Simulation summary

[DFT (PBEsol)] CuV2O6 (P-1), -0.8% biaxial strain in the (001) plane: maximum atom-resolved spin moment = 0.562 μ_B, strain energy = 0.594 meV atom⁻¹, average in-plane stress (σ_xx + σ_yy)/2 (tensile > 0) = -0.928 GPa [measured: unstrained CuV2O6 (triclinic, P-1): ordered moment 0.72 μB (for Cu, 0 K, powder neutron diffraction with NMR extrapolation)]
[rVV10] HfZr2SnTe8 (P2/m): average volume per atom = 32.4 Å3/atom
[hybrid DFT (HSE06)] SrPbZnSb2 (Cmc21): calculated band-gap energy = 0.00 eV
[hybrid DFT (HSE06)] CaMgC2N4 (R-3m): calculated smallest direct gap = 5.188 eV, reciprocal of the direction-averaged inverse hole effective mass = 1.043 m_e